Calculated properties

ScBiFe2O6 [R3], neutral Sc-on-Fe antisite (3-fold site), 40-atom cell, from the pure elements; PBE; E$_{form}$: -5.26 eV
BaS2 [Cmcm], (001) surface, 12.0 Å film; PBE+D3(BJ); IP: 3.61 eV
α-GeTe [R3m], (11-20) surface, 12.5 Å film; PBEsol; conduction band minimum below the vacuum level: 4.14 eV; vs observed: GeTe (R3m): electron affinity 4.2 eV (2e+20 carriers per cm³, from Al-Al2O3-GeTe junction, tunnelling)
HfZr(11$\bar{2}$0) surface [P$\bar{6}$m2, hexagonal], 9.6 Å thick film; PBEsol (remark: doubtful); electronic density of states near the Fermi level (within about 0.2 eV): 0.924 states/eV per atom
NiAl$_4$(10$\bar{1}$1) surface [R$\bar{3}$m, rhombohedral], 7.3 Å thick film; MACE-MPA-0 (machine-learned potential); surface energy: 1.08 J/m²
hexagonal chromium disilicide(0001) surface, 4.2 Å thick film; AM05 (remark: doubtful: it includes the strain energy of another functional's geometry); surface energy: 2.40 J/m²
SrCl2 [Pnnm]; r2SCAN; calculated band-gap energy: 5.98 eV; vs observed: SrCl2 (Fm-3m): band gap 7.5 eV
HgIn2S4 [Fd-3m]; HSE06@PBE; calculated band-gap energy: 1.49 eV; vs observed: band gap 1.67 eV (10 K, optical transmission)
Lu$_2$Si$_3$N$_4$O$_3$(100) surface [P$\bar{4}$2$_1$m, tetragonal], 7.6 Å thick film; PBEsol (remark: doubtful: it includes the strain energy of another functional's geometry); surface energy: 2.51 J/m²
Si6CSn3Ge2 [Cm]; PBE; electronic density of states near the Fermi level (within about 0.4 eV): 0.343 states/eV per atom
Li2TaNbO6 [R3], Ti substituting for Ta, 1 in 4; r2SCAN+rVV10; calculated largest spacing between adjacent energy levels near the Fermi level: 3.727 eV; calculated energy of the lowest unoccupied state relative to the highest occupied state: 0.000 eV
Hf$_2$ZrSe$_6$ [P$\bar{3}$m1, trigonal], P$_{\mathrm{Se}}$ defect (site 2 of 3), x_P = 4.17%; rSCAN; calculated largest spacing between adjacent energy levels near the Fermi level: 0.300 eV; calculated energy of the lowest unoccupied state relative to the highest occupied state: 0.000 eV
TaWC [P3m1], B substituting for C, 1 in 9; PBEsol; electronic density of states near the Fermi level (within about 0.4 eV): 0.340 states/eV per atom
Sc$_3$Al$_2$InN$_6$ [Pmm2, orthorhombic]; SevenNet-l3i5 (machine-learned potential); mean atomic volume: 10.9 Å³/atom
NaCl-type calcium monoselenide; PET-OMat-S (machine-learned potential); mean atomic volume: 26.6 Å³/atom
RhCo$_2$ [Immm, orthorhombic]; PBE; minimum optical phonon frequency ω$_{min}$ at the Γ point (imaginary modes negative): 157.5 cm^-1
ZrTi$_3$VN$_5$ [I4mm, tetragonal]; MACE-MPA-0 (machine-learned potential); arithmetic mean of the Voigt and Reuss shear moduli: 128.4 GPa; isotropic Young's modulus in the Voigt–Reuss–Hill (VRH) scheme: 328.6 GPa; stiffness matrix element C11: 436.8 GPa; stiffness matrix element C12: 196.6 GPa; stiffness matrix element C13: 139.4 GPa; stiffness matrix element C33: 415.0 GPa
Mn$_2$CoCuAl$_4$ [Pmmm, orthorhombic]; PET-OMat-S (machine-learned potential); mean atomic volume: 12.8 Å³/atom
C15 TaV$_2$, Va$_{\mathrm{V}}^{×}$ defect, in the tantalum-rich limit, using a cell of 24 atoms; PBEsol; E$_{form}$: 2.57 eV
wurtzite GaAs [P63mc]; r2SCAN (remark: doubtful: it includes the strain energy of another functional's geometry); formation energy per atom: -0.44 eV/atom; vs observed: GaAs (zincblende, F-43m): formation enthalpy -0.383 eV/atom
PdPt$_3$Se$_8$ [R$\bar{3}$, rhombohedral]; r2SCAN (remark: doubtful: it includes the strain energy of another functional's geometry); E$_{mix}$ (ref. PdSe$_2$ and PtSe$_2$, both Pa$\bar{3}$): 5.291 meV/atom
lanthanum orthotantalate(010) surface [P2/c, monoclinic], 17.0 Å thick film; r2SCAN+D3(BJ)-ATM; conduction band minimum below the vacuum level: 2.64 eV
3C-metallic silver, C$_{\mathrm{i}}^{×}$ defect, vs. pure elements, 27 atoms/cell; PET-OMAD-S (machine-learned potential); E$_{form}$: 4.10 eV
LiCl [P63mc], (11-20) surface, 7.9 Å film; HSE06+D3(BJ); calculated lowest direct bandgap: 7.149 eV; vs observed: bulk LiCl (NaCl structure, Fm-3m): band gap 9.4 eV
NaC [I41/acd], (110) surface, 7.2 Å film; PBE; surface energy: 0.44 J/m²
CdHgZn3S5 [R3m], (11-20) surface, 7.8 Å film; PBEsol; conduction band minimum below the vacuum level: 4.29 eV
tantalum monophosphide(110) surface [I4$_1$md, tetragonal], 5.9 Å thick film; PBEsol; work function φ: 3.99 eV
gallium(III) antimonide, (10$\bar{1}$0) surface slab, ≈8-Å-thick layer; PBE; IP: 4.53 eV
MoWSe$_4$ [P$\bar{3}$m1, trigonal], Sb$_{\mathrm{Mo}}$ defect, x_Sb = 16.7%; PBE+D3(BJ) (remark: doubtful); net spin magnetization integrated over the cell: 0.360 Bohr magnetons; largest local magnetic moment (spin contribution): 0.132 Bohr magnetons
Ru$_4$GeSi$_3$ [R3, rhombohedral], Vac$_{\mathrm{Ru}}^{×}$ defect (next to 1 Ge, 6 Ru and 6 Si), vs. pure elements, 32 atoms/cell; PET-MAD-S 1.6 (machine-learned potential); E$_{form}$: 1.68 eV
yttrium hexaboride(111) surface [Pm$\bar{3}$m, cubic], 4.7 Å thick film; PBEsol (remark: doubtful: it includes the strain energy of another functional's geometry); surface energy: 1.75 J/m²
InAlSe3 [R32], (10-10) surface, 7.8 Å film; PBE; calculated lowest direct bandgap: 1.029 eV